DFT results

[DFT (PBEsol)] Al knocked out of GaAs at +2.2% strain: E_FP = 3.99 eV
[r2SCAN+rVV10] AuAcO2 (gold actinium oxide) (#166), (01-12) face: VBM depth below vacuum = 4.40 eV
[HSE06 hybrid DFT] Hg3TeO6 (#206): calculated band gap = 2.54 eV
[r2SCAN+rVV10] chalcopyrite ZnSiAs2 (I-42d): calculated smallest direct gap = 1.36 eV; vs measured: smallest direct gap 2.12 eV (300 K, reflectance spectra)
[DFT-LDA] perovskite potassium magnesium trifluoride: mass per unit volume = 3.35 g/cm³; vs measured: density 3.15 g/cm³ (perovskite, single crystal, 293 K, bulk density)
[VASP (PBEsol)] BP, doped with 10^19 cm⁻³ Be, grown at 1100 °C with anion share 0.5 (remark: in holes, at the solubility limit): log10 of the doping limit in cm⁻³ = 19.55
[spin-polarised PBEsol] −0.5%-strained Os/Co2/Re1/Ag1 multilayer: WF = 4.85 eV, work of separation of the capping layer = 6.64 J/m^2
[r2SCAN+rVV10] cesium silver indium chloride double perovskite(111) (#225): VBM depth below vacuum = 6.08 eV
[HSE (33% exact exchange) defect energies in mass action] ZnSe with 38% ZnS, doped with 10^15.6 cm⁻³ N, grown at 600 °C with anion share 0.31 and 10^0 bar of hydrogen, annealed at 600 °C (remark: hydrogen from H2 or its compound with the anion, whichever gives it the lower chemical potential; an upper limit): log₁₀(compensating charge density/cm⁻³) = 12
[r2SCAN+D4] YTeBr (Pmmn), (001) surface: surface energy σ = 0.08 J/m^2
[r2SCAN meta-GGA] Y2NiRu (Pm-3m): maximum local magnetic moment = 0.41 Bohr magnetons, magnetization = 0.01 T, unsigned degree of spin polarisation at E_F = 0.0 %, energy gain of the FM state over the most stable alternative spin configuration = -3 meV per magnetic atom
[r2SCAN meta-GGA] L21 Co2TiSi: E_f = -0.69 eV/atom; vs measured: formation enthalpy -245 kJ/mol (give or take 0.018, at 298 K, by direct synthesis calorimetry)
[HSE06 hybrid DFT] Na3ErCl6 (sodium erbium chloride) (#14) (remark: 4f levels left out): calculated smallest direct gap = 6.83 eV
[r2SCAN meta-GGA] LaZrSi (P4/nmm), (001) surface: surface energy σ = 0.44 J/m^2
[r2SCAN meta-GGA] cuprous sulfate (#70): E_f = -0.97 eV/atom; vs measured: formation enthalpy -748 kJ/mol (298.15 K)
[r2SCAN meta-GGA] La2RhGa (Amm2): calculated band gap = 0.00 eV